DFT results

stishovite (SiO2) (space group P42/mnm) by HSEsol → theoretical smallest direct gap 7.459 eV [measured: optical gap = 8.75 eV (single crystal, 290 K, optical absorption threshold)]